First-principles data

## tetragonal AlBi2In (No. 115), +0.8% biaxial strain in the (001) plane
revPBE results
mean atomic volume: 37.6 Å³/atom

## 51R-silicon carbide (No. 160)
PET-MAD-S 1.6 (machine-learned potential) results
mean atomic volume: 10.4 Å³/atom
experiment: volume 10.34 Å³/atom (51-layer polytype, diffraction)

## GeSe4Sn3, free-standing 2D crystal
HSE06@PBE results
remark: doubtful
IP: 4.87 eV

## trigonal MoN2Nb (No. 164), -3% uniaxial strain along [0001], other dimensions held
DFT-PBEsol results
remark: doubtful
strain energy Es: 25.77 meV per atom

## cubic Fe16Nb6Si7 (No. 225)
DFT-PBE results
mean atomic volume: 12.2 Å³/atom

## Sr2ZrSnO6 (P4/mmm)
revPBE results
mean atomic volume: 14.6 Å³/atom

## GaAlP2 (P-4m2), on the lattice of GaAlAs2
PET-OMAD-S+D3(BJ) (machine-learned potential) results
elastic stiffness coefficient c44: 52.22 GPa

## W3MoS8 (Pm)
DFT (LDA) results
remark: doubtful: it includes the strain energy of another functional's geometry
formation energy from the elements: -0.85 eV/atom

## cubic tungsten trioxide (No. 221), -0.5% biaxial strain in the (001) plane
DFT (r2SCAN) results
mean atomic volume: 13.7 Å³/atom
experiment: unstrained WO3 (P21/c): volume 13.22 Å³/atom (diffraction)

## tin disulfide, free-standing 2D crystal
DFT-PBE results
average in-plane Young's modulus Y2D: 65.84 N/m

## cubic rubidium cadmium fluoride (No. 221), on the lattice of KCdF3
DFT-PBEsol results
mean nearest-neighbor separation: 2.381 angstrom
average Rb-site bond length (12 nearest neighbors): 3.109 angstrom

## monoclinic Ge5Si5Ta2W3 (No. 8), -3.6% uniaxial strain along [010], other dimensions held
DFT (r2SCAN) results
theoretical band gap: 0.00 eV

## hexagonal zinc selenide (No. 194)
PBE+D3(BJ) results
total energy per atom referenced to the zinc-blende (B3) structure: 249.3 meV per atom

## rhombohedral Ge3N8Si3 (No. 146)
GLLB-SC results
conduction-band effective mass: 0.34 m0

## PtPdZn2 (Pmmm)
WC results
density of states at the Fermi level: 0.196 states/eV per atom
Fermi velocity averaged over the Fermi surface: 11.41 10⁵ m/s

## In2Ga5P7 (R3m), +3% uniaxial strain along [1-100]
DFT-PBEsol results
hole effective mass (harmonic mean over directions): 0.216 m0
strain energy Es: 6.782 meV per atom
σ_uniaxial (tensile > 0): 3.434 GPa

## In2PSb (P-4m2)
PBE+D3 results
B0: 50 GPa

## trigonal CuO2Zn (No. 156)
MACE-MPA-0 (machine-learned potential) results
elastic stiffness coefficient c44: 20.03 GPa

## MgSb2 (P21/m)
DFT-PBE results
DOS near EF (about ±0.2 eV): 0.330 states/eV per atom

## orthorhombic CoFe (No. 65)
MACE-MPA-0 (machine-learned potential) results
energy difference ΔE with respect to the Pmm2 phase: -1.67 meV per atom

## orthorhombic Ba2InSbSe5 (No. 36), +2.25% uniaxial strain along [001]
DFT-PBEsol results
strain energy Es: 1.500 meV per atom
σ_uniaxial (tensile > 0): 0.747 GPa

## rhombohedral CoCu (No. 166)
WC results
theoretical band gap: 0.00 eV

## rhombohedral Ga3InP4 (No. 160)
GW (G0W0@PBE) results
theoretical minimum direct energy gap: 1.913 eV

## HfTi2VO8 (P2)
rSCAN results
remark: doubtful: it includes the strain energy of another functional's geometry
formation energy from the elements: -3.27 eV/atom